Crystal, Symmetry, System, Method, Remark, Result, experiment
cubic BZO, -, +2% [001] uniaxial strain, GW (G₀W₀@HSE06), -, theoretical min. direct gap 5.395 eV, "unstrained BaZrO3 (cubic perovskite, Pm-3m): smallest direct gap 4.89 eV (UV-visible transmittance)"
TaNbCo3Cu, R3m, +3% biaxial strain in the (0001) plane, HSE12s, -, V/N 13.3 Å³/atom, -
VCo3Al2, "P4/mmm, #123", lattice fixed to that of VCo3Ga2, r2SCAN, -, average nearest-neighbour interatomic distance 2.460 angstrom; mean distance d_avg of the 12 nearest atoms from the Al site 2.537 angstrom, -
NbZnCu4, F-43m, -, PET-OMat-S (machine-learned potential), without LO-TO splitting, highest-frequency Γ mode without LO–TO splitting 359 cm-1, -
silicon ditelluride, "P2_1/c, #14", -, LDA, without LO-TO splitting, highest-frequency Γ mode without LO–TO splitting 391 cm-1, -
Ga2Al2P3N, "P3m1, #156", -, SevenNet-0 (machine-learned potential), -, c44 32.72 GPa; Poisson's ratio (Hill) 0.338; calculated Vickers hardness (empirical relation) 4.853 GPa; aggregate compressional wave velocity V_P 6.241 km/s; transverse wave speed c_T in a polycrystalline solid 3.091 km/s; Debye temperature from elastic wave velocities 390.3 K, -
Nb2CoIr3, R-3m, -, r2SCAN, doubtful, V/N 15.2 Å³/atom, -
SrLuAgSe3, "Cmcm, #63", -, HSE06, -, theoretical band-gap energy 2.17 eV, -
zinc blende beryllium sulphide, "F-43m, #216", "(111) biaxial strain, ε_∥ = -1.5%, ε_⊥ = 0", r2SCAN, -, average nearest-neighbour interatomic distance 2.085 angstrom; shortest center-to-vertex distance in the S coordination polyhedron 2.085 angstrom; maximum first-shell bond length around sulfur 2.101 angstrom, -
Cd2HgZnSeS3, Pmm2, -, MACE-MPA-0 (machine-learned potential), -, V/N 25.8 Å³/atom, -
Sc2AgZn, "Cmcm, #63", -, HSE06, -, formation energy from the elements -0.35 eV atom⁻¹, -
KTlGeCl5Br, Imm2, -, MVS, -, hole effective mass (harmonic mean over directions) 1.138 m_0, -